DFT results

Formula; Symmetry; System; Functional; Computed band gap [eV]; lab value
rhombohedral SnGeSc₄S₈; R3m, No. 160; lattice fixed to that of SnGeSc₄Se₈; hybrid DFT (HSE06); 2.02; -
Sc4Ir3; R-3m; +1% uniaxial strain along [11-20], other dimensions held; DFT (PBEsol); 0.00; -
rhombohedral lanthanum lutetium oxide (LaLuO₃); R-3c, No. 167; -; hybrid DFT (HSE06); 5.74; LaLuO3 (Pnma): optical gap = 5.6 eV (at an unstated temperature, on a single crystal)
MgBe3S3Se; Pmm2; on the lattice of CdBe3S3Se; DFT-LDA; 2.53; -
SrO; Pm-3m; -; DFT-LDA; 2.66; SrO (Fm-3m): band gap = 5.8 eV
tetragonal La-Rh-In-Pb compound La₂RhIn₄Pb₂; I4/mmm, No. 139; -; DFT (PBEsol); 0.00; -
Ca3ZnO; Pm-3m; +2% biaxial strain in the (110) plane, other dimensions held; hybrid DFT (HSE06); 0.00; -
Cs2CeBr6; P-3m1; -; DFT (PBEsol); 1.26; -